orthorhombic ZnBeS$_{2}$ (Pca2$_{1}$) / HISS / calculated HISS band gap: 4.89 eV / calculated excess of the smallest direct bandgap over the fundamental bandgap at the HISS level: 0.00 eV
tetragonal ZrCu$_{2}$Si$_{2}$ (P4/nmm) / r²SCAN / net magnetic moment μ: 0.00 μB/atom
Cs2ZnO2 (I4/mmm) / r2SCAN+rVV10 / shear modulus G: 9 GPa / Young's modulus: 25 GPa
rhombohedral Zr$_{4}$Mn$_{3}$Fe$_{3}$Co$_{2}$(10$\bar{1}$4) surface (R$\bar{3}$m) / r²SCAN / surface energy: 2.29 J m-2
β-cesium tin iodide(100) surface / r2SCAN+rVV10 / E$_{vac}$ − E$_{VBM}$: 5.25 eV [expt.: CsSnI3 (Pnma): ionisation energy = 5.63 eV (powder, He I UPS after Ar sputtering)]
trigonal Ti$_{7}$V$_{2}$Sn$_{2}$C$_{7}$N (P3m1) / r²SCAN / mass density: 5.87 g/cm3 / formation energy with respect to competing phases: 88 meV per atom / energy of cohesion: 6.48 eV atom⁻¹ / D(E$_{F}$): 0.31 per eV per atom
rhombohedral aluminum sulfide (Al$_{2}$S$_{3}$) (R$\bar{3}$c) / r2SCAN+rVV10 / calculated VBM–CBM gap: 2.88 eV [expt.: Al2S3 (wurtzite): band gap = 4.1 eV (298 K)]
tetragonal LaPd$_{4}$Al(113) surface (P4/mmm) / r²SCAN / WF: 3.91 eV
cubic Co$_{3}$Al$_{4}$ (Ia$\bar{3}$d) / r²SCAN / mass density: 5.33 g/cm3 / formation energy with respect to competing phases: 73 meV per atom / energy of cohesion: 4.50 eV atom⁻¹ / D(E$_{F}$): 0.57 per eV per atom
trigonal Sc$_{4}$Ta$_{2}$C$_{5}$ (P$\bar{3}$m1), isolated O solute atom / r²SCAN / E$_{sol}$(O_C): -8.64 eV / heat of solution of oxygen on the carbon sublattice at the solubility limit: -1.79 eV / ΔV per O-for-C substitution: -2.1 Å3
orthorhombic Zn$_{2}$BeS$_{3}$ (Cmc2$_{1}$) / r²SCAN / incompressibility: 83 GPa
rhombohedral Ba$_{3}$SiO(10$\bar{1}$4) surface (R$\bar{3}$c) / r2SCAN+rVV10 / surface energy: 0.59 J m-2